Computed values

With DFT-HSE06, we obtain for Cs3Ta(O2)4 in I-42m an atomic volume of 19.7 Å3/atom. Calculations on tetragonal Hf4CN in I41md, no. 109 with DFT-r2SCAN yield an atomic volume of 15.8 Å3/atom. Calculations on orthorhombic TaV3C2 (tantalum vanadium carbide) in Imma, no. 74 with r2SCAN+rVV10 yield an atomic volume of 11.7 Å3/atom. Measurements on NiSi3P4 (I-42m) find a volume of 17.22 Å³/atom (diffraction). With DFT-r2SCAN, we obtain for tetragonal NiSi3P4 in I-42m, no. 121 an atomic volume of 17.3 Å3/atom. With r2SCAN+rVV10, we obtain for orthorhombic Sc4AsTe3 in Cmmm, no. 65 an atomic volume of 24.0 Å3/atom. Calculations on MgCdSe2 in P-4m2 with DFT-r2SCAN yield an atomic volume of 27.5 Å3/atom. Calculations on Ca7GeRu16O48 in Cm with DFT-r2SCAN yield an atomic volume of 12.5 Å3/atom. With DFT-r2SCAN, we obtain for trigonal HgSb2O6 in P-31m, no. 162 an atomic volume of 13.3 Å3/atom. Calculations on Cd3ZnS4 in Pmn21 with DFT-HSE06 yield an atomic volume of 24.0 Å3/atom. With r2SCANh, we obtain for triclinic Zn7Mo6O24 (zinc molybdenum oxide) in P-1, no. 2 an atomic volume of 13.7 Å3/atom. Calculations on monoclinic ZnBe2Te3 (zinc beryllium telluride) in Cc, no. 9 with DFT-r2SCAN yield an atomic volume of 24.5 Å3/atom. With DFT-r2SCAN, we obtain for tetragonal AgIn3Sb2Te2 in P-4m2, no. 115 an atomic volume of 34.7 Å3/atom.